orthorhombic As1 O4 P1 in Cmcm, orthorhombic by OFR2 => volume per atom 12.8 Å³/atom [experimental value: As1 O4 P1 (Pnma): volume = 12.71 Å³/atom (diffraction)]
cubic Ag1 N1 Ni3 in Pm-3m, cubic, -3% (001) biaxial strain by HSE06 => calculated bandgap energy 0.00 eV
tetragonal Cu2 Mg3 Sn1 in P4/mmm, tetragonal by HSE06 (remark: without LO-TO splitting) => highest phonon wavenumber at q = 0 (without LO–TO splitting) 249 cm^-1
orthorhombic Cu1 Nb5 in Cmmm, orthorhombic by HSE06 => Debye characteristic temperature from elastic data 293.6 K
monoclinic Au1 Cs2 Ga1 H6 in Cm, monoclinic by PBEsol => lowest zone-centre optic mode frequency (negative when imaginary) 29.60 cm^-1
trigonal Ca2 La1 S3 in P-3m1, trigonal by r²SCAN+SOC => ΔE_f -2.43 eV per atom
monoclinic Br4 Cl2 Cs1 Sb1 Zn1 in C2, monoclinic by LDA => calculated bandgap energy 2.92 eV
rhombohedral Br6 In1 Sr2 Tl1 in R3, rhombohedral by LDA (remark: doubtful: it includes the strain energy of another functional's geometry) => ΔE_f -1.76 eV per atom
TiTaNb2 in Fm-3m by r²SCAN => volume per atom 17.9 Å³/atom
trigonal Hf2 S1 Se5 Zr1 in P3m1, trigonal by PBEsol (remark: doubtful: the gap is so narrow that the bands may be inverted) => electron band mass 0.46 mₑ
Sr2Fe2OS2Cl2 in I4/mmm by r²SCAN (remark: without LO-TO splitting) => highest phonon wavenumber at q = 0 (without LO–TO splitting) 354 cm^-1
plattnerite (PbO₂), +1.5% (110) biaxial strain, out-of-plane dimension fixed by LDA => total energy per atom referenced to zero strain 7.479 meV per atom, ⟨σ_∥⟩ (tension positive) 5.779 GPa